When the rhombohedral RhTeS2 (11-20) surface (R-3m) (8.8 Å thick layer) is calculated with DFT (r2SCAN), the calculated band gap is 0.00 eV.
When orthorhombic SrCuS2 (Cmcm) is calculated with hybrid DFT (HSE06), the calculated band gap is 0.00 eV.
When the rhombohedral BeZn4S3Te2 (11-20) surface (R3m) (7.9 Å thick layer) is calculated with HSE12s, the calculated band gap is 2.85 eV.
We ran hybrid DFT (HSE06) on Zn4InGaMg2 (P-1) and found that its calculated band gap is 0.00 eV.
We ran hybrid DFT (HSE06) on the (110) surface of MnN (I4/m) (5.3 Å film) and found that its calculated band gap is 0.00 eV.
We ran HSE06+D3(BJ) on an ultrathin sheet of monoclinic ordered HfSe0.5Te1.5 (Pm) (thickness 1 layer) (remark: doubtful) and found that its calculated band gap is 0.37 eV.
In the lab, bulk V (Im-3m) shows a band gap of 0 eV (a metal, no gap). When the bcc vanadium (0001) surface (10.6 Å thick layer) is calculated with hybrid DFT (HSE06), the calculated band gap is 0.00 eV.
Experiment gives Ca2SnS4 (orthorhombic) a band gap of 2.32 eV. We ran sX-LDA on Ca2SnS4 (Pbam) and found that its calculated band gap is 1.34 eV.
We ran HSEsol on the trigonal MgZn3SSe3 (11-20) surface (P3m1) (9.9 Å thick layer) and found that its calculated band gap is 3.17 eV.
When the (110) surface of La5Cu4Zn (P4/mmm) (10.2 Å film) is calculated with hybrid DFT (HSE06), the calculated band gap is 0.00 eV.
We ran GW (G0W0 from r²SCAN) on the orthorhombic GaAl2B2N5 (0 1 0) surface (Imm2) (7.1 Å thick layer) and found that its calculated band gap is 3.34 eV.
When triclinic FrCs3H4O4 (P1) is calculated with DFT (PBEsol), the calculated band gap is 3.65 eV.
We ran HISS on the (0001) surface of Rh3Al4 (R-3m) (13.4 Å film) and found that its calculated band gap is 0.00 eV.
When a (100) film of PdPb2 (about 14 Å thick) is calculated with hybrid DFT (HSE06), the calculated band gap is 0.00 eV.
We ran HSEsol on the monoclinic NiAuSn6 (1 1 0) surface (C2/m) (9.9 Å thick layer) and found that its calculated band gap is 0.00 eV.
We ran hybrid DFT (HSE06) on the rhombohedral ordered Hg0.5Zn0.5O (11-20) surface (R-3m) (8.0 Å thick layer) and found that its calculated band gap is 2.65 eV.
As measured, Zn2In2S5 (R3m) has a band gap of 2.62 eV (IIIa, 300 K, direct, E perpendicular to c, reflection). When rhombohedral Zn2In2S5 (R3m) is calculated with vdW-DF-cx, the calculated band gap is 0.23 eV.
When Cd2Zn4SSe5 (Cm) is calculated with hybrid DFT (HSE06), the calculated band gap is 2.04 eV.
When the hexagonal CaAuAs (11-20) surface (P-6m2) (10.8 Å thick layer) is calculated with hybrid DFT (HSE06), the calculated band gap is 0.00 eV.
When the monoclinic VAlO3 (1 0 0) surface (P2_1/m) (4.9 Å thick layer) is calculated with hybrid DFT (HSE06) (remark: not the ground state), the calculated band gap is 2.24 eV.
We ran hybrid DFT (HSE06) on the (11-20) surface of Ti2Ge (P63/mmc) (13.4 Å film) and found that its calculated band gap is 0.00 eV.
We ran BLYP on a (010) film of Ag2PdF4 (about 9 Å thick (on the ordered crystal's own axes), with H for the outermost F) and found that its calculated band gap is 0.84 eV.
We ran hybrid DFT (HSE06) on the (100) surface of V5GaAl2 (I4/mmm) (5.5 Å film) and found that its calculated band gap is 0.00 eV.
We ran DFT (PBEsol) on a film with its surfaces parallel to the (100) planes of Ba2As (approximately 10 Å thick, with Ca on the outermost Ba sites) and found that its calculated band gap is 0.00 eV.
When tetragonal Ca3PClI2 (P4/mmm) is calculated with r²SCANh, the calculated band gap is 2.24 eV.
In experiments on InAs0.50Sb0.50 (alloy, zinc blende, F-43m), the band gap is 0.11 eV (film, 5 K, magneto-infrared transmission). When In2AsSb (Pmc21) is calculated with TM, the calculated band gap is 0.00 eV.
We ran PBEsol+SOC on trigonal Co2Si3 (P-3m1) and found that its calculated band gap is 0.00 eV.
We ran DFT (LDA) on the orthorhombic SrMg5In6 (0 1 0) surface (Cmmm) (21.2 Å thick layer) and found that its calculated band gap is 0.00 eV.
We ran PBEsol+DMFT on monoclinic MnNiS4 (C2/m) and found that its calculated band gap is 0.00 eV.
We ran MN12-SX on monoclinic ordered ZrTe2.5S0.5 (Pm) and found that its calculated band gap is 0.00 eV.
We ran HISS on the tetragonal ScZrGe (0 0 1) surface (P4/nmm) (22.5 Å thick layer) and found that its calculated band gap is 0.00 eV.
We ran hybrid DFT (HSE06) on the tetragonal MgScZr (0 0 1) surface (P4/nmm) (13.4 Å thick layer) and found that its calculated band gap is 0.00 eV.